DFT results

formula  space group  method  result  measured
Sr3LaCu4O8  Pmc21  r²SCAN shifted to the HSE06 gap  refractive index at 589 nm (along a) 2.38; refractive index at 589 nm (along b) 2.61; refractive index at 589 nm (along c) 2.60  -
Na<sub>2</sub>TlBiBr<sub>6</sub>  R3  r²SCAN shifted to the HSE06 gap+SOC  refractive index at 589 nm (across c) 2.25; refractive index at 589 nm (along c) 2.24  -
Ba<sub>2</sub>(CN<sub>2</sub>)Cl<sub>2</sub>  C2/m  r²SCAN+rVV10 shifted to the HSE06 gap  refractive index at 589 nm (along b) 1.71; refractive index at 589 nm (at 25° from c) 1.71; refractive index at 589 nm (at 17° from a) 1.95  -
IrSF  R3m  r²SCAN+rVV10 shifted to the HSE06 gap  refractive index at 589 nm (across c) 3.30; refractive index at 589 nm (along c) 2.33  -
AgF  P-6m2  r²SCAN shifted to the HSE06 gap  refractive index at 589 nm (across c) 2.03; refractive index at 589 nm (along c) 2.05  AgF (Fm-3m): refractive index = 1.73; AgF (phase not stated): refractive index = 1.73 (long-wavelength limit, n infinity)
YTiBO<sub>5</sub>  C2/c  r²SCAN shifted to the HSE06 gap  refractive index at 589 nm (at 6° from a) 2.11; refractive index at 589 nm (along b) 2.14; refractive index at 589 nm (nearly perpendicular to the ab plane) 2.18  -
AgBi<sub>2</sub>CuSe<sub>4</sub>  Pmn2<sub>1</sub>  r²SCAN shifted to the HSE06 gap+SOC  refractive index at 589 nm (along a) 3.11; refractive index at 589 nm (along b) 3.40; refractive index at 589 nm (along c) 3.63  -
CsHoZnSe3  Cmcm  r²SCAN+rVV10 shifted to the HSE06 gap  refractive index at 589 nm (along a) 2.46; refractive index at 589 nm (along b) 2.33; refractive index at 589 nm (along c) 2.47  -
Tl2Ag5F12  P-1  r²SCAN shifted to the HSE06 gap  refractive index at 589 nm (at 32° from a) 2.03; refractive index at 589 nm (at 39° from c) 2.09; refractive index at 589 nm (at 26° from b) 3.08  -
SrVMoO6  P1  r²SCAN+U shifted to the HSE06 gap  refractive index at 589 nm (at 10° from c) 2.00; refractive index at 589 nm (nearly perpendicular to the ac plane) 2.24; refractive index at 589 nm (at 15° from a) 2.34  -
Li<sub>3</sub>Ca<sub>3</sub>Bi<sub>2</sub>Sb  P-62m  r²SCAN+rVV10 shifted to the HSE06 gap  refractive index at 589 nm (across c) 4.08; refractive index at 589 nm (along c) 3.70  -
Ca<sub>2</sub>NAt  P6<sub>3</sub>/mmc  r²SCAN shifted to the HSE06 gap  refractive index at 589 nm (across c) 2.54; refractive index at 589 nm (along c) 2.61  -
LuBiO<sub>4</sub>  C2/c  r²SCAN shifted to the HSE06 gap  refractive index at 589 nm (along b) 2.45; refractive index at 589 nm (at 17° from a) 2.56; refractive index at 589 nm (at 25° from c) 2.69  -
MoNF<sub>3</sub>  P-1  r²SCAN+rVV10 shifted to the HSE06 gap  refractive index at 589 nm (at 35° from a) 1.79; refractive index at 589 nm (at 48° from c) 2.06; refractive index at 589 nm (at 39° from b) 2.15  -
PbCeF<sub>6</sub>  P2/c  r²SCAN shifted to the HSE06 gap  refractive index at 589 nm (at 15° from c) 1.82; refractive index at 589 nm (along b) 1.85; refractive index at 589 nm (at 16° from a) 1.91  -
C<sub>8</sub>H<sub>12</sub>Ag<sub>2</sub>N<sub>4</sub>O<sub>6</sub>S  C2/c  r²SCAN+rVV10 shifted to the HSE06 gap  refractive index at 589 nm (along b) 1.79; refractive index at 589 nm (at 38° from a) 1.80; refractive index at 589 nm (at 23° from c) 1.91  -